First-principles data

YScGaN3 in P3m1, trigonal
functional: PBEsol
bulk modulus: 195 GPa

hcp rhenium, +1.2% (0001) biaxial strain
functional: AM05
remark: doubtful
mean Fermi velocity: 4.767 10⁵ m/s

beta-sodium azide, relaxed from R3m
functional: HSEsol
calculated band gap: 5.27 eV

fcc hafnium metal
functional: PET-OMAD-S (machine-learned potential)
volume: 21.6 Å³ per atom
measured: Hf (P63/mmc): volume = 22.35 Å³/atom (diffraction)

hcp zirconium, external pressure of 4 GPa
functional: r2SCAN
density of states within about 0.2 eV of the Fermi level: 0.839 states/eV per atom
mean Fermi velocity: 3.795 10⁵ m/s
Drude plasma energy (mean over directions): 4.185 eV
Drude plasma energy (in the basal plane): 4.030 eV
Drude plasma energy (along c): 4.479 eV
resistivity times mean free path, ρλ (mean over directions): 14.08 10⁻¹⁶ Ω m²

RbW in Pm-3m, cubic
functional: PBEsol
volume: 23.5 Å³ per atom

TiSiC2 in R3m, rhombohedral, +1.5% (0001) biaxial strain
functional: PBEsol on HSE06 bands+SOC
hole mobility at 300 K (mean over directions): 52.16 cm²/(V s)
hole mobility at 300 K (in the strained plane, on average): 36.34 cm²/(V s)
hole mobility at 300 K (normal to the strained plane): 83.78 cm²/(V s)

Ge2Si in I41/amd, tetragonal, +3% (001) biaxial strain
functional: GFN1-xTB (tight binding)
volume: 24.2 Å³ per atom

fluorite-type platinum dialuminide in Fm-3m, cubic
functional: r2SCAN
remark: without LO-TO splitting
highest zone-center phonon frequency: 297 cm⁻¹

anti-CdI2-type ditantalum carbide
functional: WC
remark: doubtful
mean Fermi velocity: 4.018 10⁵ m/s

TiO in P63/mmc
functional: PET-OMAD-S (machine-learned potential)
bulk modulus: 235 GPa

Ni3Si in Pm-3m, at 6 GPa
functional: r2SCAN
mean Fermi velocity: 1.745 10⁵ m/s
Drude plasma energy (mean over directions): 2.011 eV
resistivity times mean free path, ρλ (mean over directions): 22.35 10⁻¹⁶ Ω m²

indium metal in I4/mmm, tetragonal, external pressure of 1 GPa
functional: PBEsol
volume: 25.1 Å³ per atom
measured: In (I4/mmm) at ambient pressure: volume = 25.49 Å³/atom (diffraction)

B1 scandium monoantimonide
functional: PET-OMAD-S (machine-learned potential)
formation energy: -0.99 eV per atom
measured: formation enthalpy = -224 kJ/mol (298 K, direct synthesis calorimetry)

2H-zinc monosulfide, uniaxial strain ∥ [0001]: -1%
functional: vdW-DF
mean electron effective mass: 0.17 electron masses
measured: unstrained ZnS (P63mc): electron mass = 0.28 m_e (experimental value quoted from Madelung's 1992 compilation)

MgZnSSe in P3m1, trigonal
functional: PBEsol
remark: without LO-TO splitting
highest zone-center phonon frequency: 345 cm⁻¹

Ca2N in R-3m, -0.75% biaxial strain in the (0001) plane
functional: revPBE
lowest optical phonon at the zone centre (negative if imaginary): 168.6 cm⁻¹

cesium hexachloroselenate(IV) in Fm-3m, cubic
functional: PBEsol
mean electron effective mass: 0.62 electron masses

ordered In0.5Al0.5P in P3m1, trigonal, -4.5% (0001) biaxial strain
functional: PBE
calculated band gap: 1.00 eV
measured: In0.5Al0.5P (zincblende random alloy, F-43m): smallest direct gap = 2.6 eV (film, low-temperature optical absorption)

sodium nitrite in Imm2, orthorhombic, +1% (010) biaxial strain
functional: HSE06@PBE
calculated band gap: 4.35 eV
measured: unstrained NaNO2 (Imm2): optical gap = 3.22 eV (77 K, optical absorption onset)

ZrSnS4 in I-4, tetragonal
functional: AM05
volume: 29.9 Å³ per atom

L21 ScPd2Al
functional: PBEsol
density: 7.538 g/cm³
mean distance to the nearest neighbour: 2.731 Å
lattice constant a: 6.307 Å
mean distance from the Sc site to its 8 nearest neighbours: 2.731 Å

calcium difluoride in Fm-3m, cubic, external pressure of 8 GPa
functional: LAK
volume: 12.6 Å³ per atom
measured: CaF2 (Fm-3m) at ambient pressure: volume = 13.50 Å³/atom (100 K, diffraction)

LaPdPb2 in P4/mmm, tetragonal
functional: LDA
bulk modulus: 80 GPa